Ag4SnIn (P4/mmm) was studied in PET-OMat-S (machine-learned potential), where its enthalpy of formation equals -0.02 eV atom⁻¹.
Within MACE-MPA-0 (machine-learned potential), Cu2ZnZrSe4 (I-42m) is found to have an enthalpy of formation of -0.60 eV atom⁻¹.
Within PBEsol, B2Ga2Ta3 (Immm) is found to have an enthalpy of formation of -0.26 eV atom⁻¹.
Within PET-OMat-S (machine-learned potential), Hf2N (P-3m1) is found to have an enthalpy of formation of -1.28 eV atom⁻¹.
Al6Cu2LaY (Amm2) was studied in r2SCAN+SOC, where its enthalpy of formation equals -0.51 eV atom⁻¹.
Within r2SCAN, PtTa2 (I4/mcm) is found to have an enthalpy of formation of -0.47 eV atom⁻¹.
Within rVV10, Se5TeTi3 (P31m) is found to have an enthalpy of formation of -1.01 eV atom⁻¹.
Experiment gives Mo3Si (Pm-3n) a formation enthalpy of -122 kJ/mol, or -0.3161 eV/atom (molten-electrolyte EMF). A15 Mo3Si was studied in TM, where its enthalpy of formation equals -0.40 eV atom⁻¹.